| formula | symmetry | system | functional | remark | result | experiment |
|---|---|---|---|---|---|---|
| TaTi$_{2}$ | Fd$\bar{3}$m, cubic | - | PBEsol | - | D(E) averaged from about 0.2 eV below to about 0.2 eV above E$_{F}$ 1.817 states/eV per atom; spin polarization P close to the Fermi level 6.07 %; Hill shear modulus 8.84 GPa; polycrystalline Young's modulus (Hill) 25.97 GPa; elastic stiffness c11 172.4 GPa; elastic stiffness c12 119.9 GPa | - |
| IrCo4Ni2 | R3m | -1% biaxial strain in the (0001) plane | PBEsol | - | D(E) averaged from about 0.2 eV below to about 0.2 eV above E$_{F}$ 1.201 states/eV per atom; spin polarization P close to the Fermi level -42.15 %; highest spin moment of any atom 1.667 μ_B; E$_{strained}$ − E$_{unstrained}$ 4.274 meV/atom; average in-plane stress (tensile positive) -5.980 GPa | - |
| Pb2FeTaO6 | P4/mmm | - | MS2 | not the ground state; doubtful: the run may have ended in a false, metastable or unconverged electronic or spin state | D(E) averaged from about 0.2 eV below to about 0.2 eV above E$_{F}$ 0.126 states/eV per atom; spin polarization P close to the Fermi level -84.73 %; highest spin moment of any atom 0.846 μ_B | Pb2FeTaO6 (alloy, R3m): ordered moment = 3.08 μB (for Fe, 10 K, neutron powder diffraction) |
| Ag2CuIn2 | C2/m | +3% biaxial strain in the (010) plane, other dimensions held | r2SCAN | - | D(E) averaged from about 0.2 eV below to about 0.2 eV above E$_{F}$ 0.301 states/eV per atom; E$_{strained}$ − E$_{unstrained}$ 15.94 meV/atom; average in-plane stress (tensile positive) 4.269 GPa | - |